ordered Ge0.5Sn0.5O2 in C2; GW (G0W0 from PBE); computed VBM–CBM gap 4.54 eV
PbZnSe2 in R3m; HSE06@PBE; computed VBM–CBM gap 0.97 eV
Sr2TiSnO6 in I4/m; RPBE; computed VBM–CBM gap 3.11 eV
MnSe2O6 in P2_1/c, uniaxial strain ε = -1.5% along [001]; r2SCANh; computed VBM–CBM gap 2.77 eV
ordered PbSe0.5Te0.5 in P-4m2; PBEsol; computed VBM–CBM gap 0.19 eV [measured: PbSe0.5Te0.5 (alloy, Fm-3m): band gap = 0.3 eV (300 K, optical gap)]
ZnMg2O3 in I4/mmm, uniaxial strain ε = -1.6% along [100]; PBEsol; computed VBM–CBM gap 2.31 eV
Sc2V2GeSi in P4mm; LDA; computed VBM–CBM gap 0.00 eV
ordered GeSe0.5Te0.5 in Cm, uniaxial strain ε = -0.75% along [010]; HSE06@PBE; computed VBM–CBM gap 0.64 eV
GaFe2PrSb in I4mm; SCAN (remark: doubtful; 4f levels left out); computed VBM–CBM gap 0.00 eV
Zn2SrBaO2S2 in Amm2, biaxially strained by -2.25% in the (001) plane; HSE06; computed VBM–CBM gap 3.39 eV
MoW2TiS8 in P3m1, uniaxial strain ε = -1.5% along [11-20]; PBE+D3(BJ); computed VBM–CBM gap 0.00 eV
antifluorite Li2S in Fm-3m, +1% biaxial strain in the (001) plane; HSE06@PBE; computed VBM–CBM gap 4.24 eV